Simulation summary

[HSE06] SrCO3 (space group R3m), -2.25% biaxial strain in the (11-20) plane: volume per atom = 12.7 A^3/atom [observed: unstrained SrCO3 (Pnma): volume 12.84 Å³/atom (diffraction)]
[PBEsol] InGeP (space group Cm): volume per atom = 19.8 A^3/atom
[B3PW91] Hg3AsClI2 (space group Pm): volume per atom = 36.9 A^3/atom
[PBEsol] NbNi2 (space group P6/mmm): volume per atom = 12.7 A^3/atom
[HISS] Pb2HgSnSe4 (space group P2/m): volume per atom = 27.0 A^3/atom
[rev-vdW-DF2] YRh2PtB (space group P4/mmm): volume per atom = 14.9 A^3/atom
[HSE06] Ni3In2Se2 (space group R-3m), at 16 GPa: volume per atom = 14.9 A^3/atom
[r2SCAN] Al2NP (space group Pmn2_1), -1% biaxial strain in the (001) plane: volume per atom = 14.4 A^3/atom
[OFR2] NbMo3Ru4 (space group P-6m2): volume per atom = 14.7 A^3/atom
[r2SCAN] Sc2NiSb (space group Amm2): volume per atom = 20.1 A^3/atom
[r2SCAN] ScZr3Ge2 (space group P-4m2): volume per atom = 20.1 A^3/atom
[r2SCAN] Cs4Cu3Ag (space group Pmm2): volume per atom = 39.7 A^3/atom
[Stillinger-Weber (force field)] Zn5SSe2Te2 (space group R3m): volume per atom = 24.6 A^3/atom
[CHGNet 0.3.0 (machine-learned potential)] Sr4MnCuO6 (space group C2/m): volume per atom = 15.2 A^3/atom
[OFR2] LaAu2ZnAl2 (space group P-3m1): volume per atom = 19.7 A^3/atom
[PBEsol] Al2AsSb (space group R3m), +1% uniaxial strain along [11-20]: volume per atom = 26.2 A^3/atom